## niobium indium carbide MAX phase (space group No. 194)
PW91 results
N(E) within ~0.2 eV of EF: 0.467 states/eV per atom

## W-Mo compound W2Mo (space group No. 164), (0001) in-plane biaxial strain of +0.75%
PBEsol results
lattice parameter a: 4.484 Å
unit-cell parameter c: 2.708 Å
ρ_calc: 16.33 g/cm³
mean NN distance: 2.708 Å
shortest bond length from Mo to its first coordination sphere: 2.708 Å
longest Mo–X distance (X = first-shell neighbor): 2.740 Å

## indium niobium carbide InNbC2 (space group No. 156), P3m1 chemical order, 38% hetero-pairs
PBEsol results
ρ_calc: 6.355 g/cm³
mean NN distance: 2.064 Å
lattice parameter a: 3.559 Å
unit-cell parameter c: 22.08 Å

## Nd2Se3 (neodymium sesquiselenide) (space group No. 164)
SevenNet-0 (machine-learned potential) results
lowest optical phonon frequency at Γ (imaginary shown as negative): 62.61 cm⁻¹

## BN (boron nitride), 2D form, under an in-plane biaxial strain of +3%
PBE results
conduction band minimum below the vacuum level: 1.50 eV

## InBP2 (space group No. 115), (001) in-plane biaxial strain of +1%
SevenNet-0 (machine-learned potential) results
lowest optical phonon frequency at Γ (imaginary shown as negative): 134.7 cm⁻¹

## cobalt platinum nickel silicide CoPtNi2Si4 (space group No. 6)
PBEsol results
E_f: -0.65 eV atom⁻¹

## lonsdaleite (carbon) (space group No. 194)
GFN1-xTB (tight binding) results
Hill shear modulus: 513.4 GPa
Hill-averaged Young's modulus: 1164 GPa
elastic stiffness coefficient c11: 1258 GPa
elastic stiffness coefficient c12: 215.1 GPa
elastic stiffness coefficient c13: 94.79 GPa
elastic stiffness coefficient c33: 1437 GPa
measured: C (diamond, Fd-3m): shear modulus 535 GPa, Young's modulus 1000 GPa (type IIa)

## LuIn2GaO6 (space group R3)
SevenNet-l3i5 (machine-learned potential) results
lowest optical phonon frequency at Γ (imaginary shown as negative): 116.7 cm⁻¹

## Ge4Si (space group No. 74), (001) in-plane biaxial strain of -1.5%
PET-OMat-S (machine-learned potential) results
mean atomic volume: 22.7 Å³ per atom

## NiSi (nickel monosilicide) (space group No. 59), (010) biaxial strain, ε∥ = +3.6%, ε⊥ = 0
PBEsol results
remark: without LO-TO splitting
highest Γ-point phonon frequency: 353 cm⁻¹
measured: NiSi (Pnma): highest zone-centre phonon 398 cm⁻¹ (film, Raman scattering at room temperature)

## tin silicide SnSi2 (space group No. 139)
PBEsol results
mean atomic volume: 18.9 Å³ per atom

## L12 Pd3Fe (space group No. 221), (001) in-plane biaxial strain of +2.4%
PBEsol results
ρ_calc: 10.95 g/cm³
mean NN distance: 2.697 Å
shortest bond length from Pd to its first coordination sphere: 2.697 Å
longest Pd–X distance (X = first-shell neighbor): 2.770 Å
out-of-plane strain normal to (001): -3.065 %

## Pd6AlBBi (space group No. 174), ε_[0001] = -3.6%, uniaxial
r2SCAN results
lattice parameter a: 7.167 Å
unit-cell parameter c: 3.019 Å
ρ_calc: 10.95 g/cm³
mean NN distance: 2.405 Å
shortest bond length from Pd to its first coordination sphere: 2.213 Å
longest Pd–X distance (X = first-shell neighbor): 2.487 Å

## AsSI (arsenic sulfoiodide) (space group No. 62), (001) in-plane biaxial strain of +1%
PBE0@PBE results
computed Eg (direct): 2.946 eV

## rock-salt KCl (space group Fm-3m)
WC results
computed Eg: 5.12 eV
measured: band gap 8.4 eV (direct)

## VMo3Te2S6 (space group No. 6), ε_[100] = -0.8%, uniaxial
r2SCAN results
N(E) within ~0.4 eV of EF: 0.344 states/eV per atom

## Ta2O5 (tantala) (space group No. 12)
PBE results
mean atomic volume: 18.4 Å³ per atom
measured: Ta2O5 (Pmmm): volume 12.73 Å³/atom (diffraction)

## romarchite (stannous oxide), (001) in-plane biaxial strain of +1.5%
r2SCAN+rVV10 results
computed Eg: 0.47 eV
measured: unstrained SnO (P4/nmm): band gap 0.7 eV

## wurtzite mercuric telluride (space group No. 186)
MACE-MPA-0 (machine-learned potential) results
remark: without LO-TO splitting
highest Γ-point phonon frequency: 121 cm⁻¹
measured: HgTe (zinc blende, F-43m): highest zone-centre phonon 116 cm⁻¹ (film, 1.5 K, resonant Raman scattering)

## Co-Ag-Al compound CoAgAl2 (space group No. 123), ferromagnetic (100) planes stacked antiferromagnetically
PBEsol results
computed Eg: 0.00 eV

## calcium mercury bromide CaHgBr3 (space group No. 161)
r2SCAN results
mean atomic volume: 33.1 Å³ per atom

## KBeN (space group Cmce)
r2SCAN+D4 results
mean atomic volume: 13.4 Å³ per atom

## Cs2Au2Br5I (space group No. 42)
PET-MAD-S 1.6 (machine-learned potential) results
bulk modulus K: 17 GPa

## Pt3SSe5 (space group No. 156), ε_[11-20] = -1.5%, uniaxial
rev-vdW-DF2 results
mean atomic volume: 20.9 Å³ per atom

## In2ClI (space group Amm2), +3.6% biaxial strain in the (001) plane
GLLB-SC results
hole effective mass mh* harmonically averaged over directions: 0.379 m₀

## rhombohedral Sb (space group R-3m)
PBEsol results
ρ_calc: 6.769 g/cm³
mean NN distance: 2.931 Å
lattice parameter a: 4.327 Å
unit-cell parameter c: 11.05 Å
d_min(Sb–any atom): 2.931 Å
measured: density 6.68 g/cm³ (grey, 293 K), a = 4.296, c = 11.24 Å (hexagonal axes, x-ray diffraction)

## zirconium platinum germanide ZrPtGe (space group No. 216)
PBE results
bulk modulus K: 154 GPa

## yttrium vanadium cobalt hydride YV2CoH6 (space group No. 38)
PBE results
N(E) within ~0.2 eV of EF: 0.360 states/eV per atom
spin polarization near the Fermi level: -14.28 %
maximum spin magnetic moment on a single atom: 1.054 Bohr magnetons

## lithium lead rhenium oxide LiPb2ReO6 (space group No. 225)
SevenNet-l3i5 (machine-learned potential) results
bulk modulus K: 78 GPa

## NaBiS2 (sodium bismuth sulfide) (space group No. 141)
MACE-MPA-0 (machine-learned potential) results
mean atomic volume: 24.0 Å³ per atom

## Cs2TiBrI5 (space group No. 107)
r2SCAN results
mean atomic volume: 42.7 Å³ per atom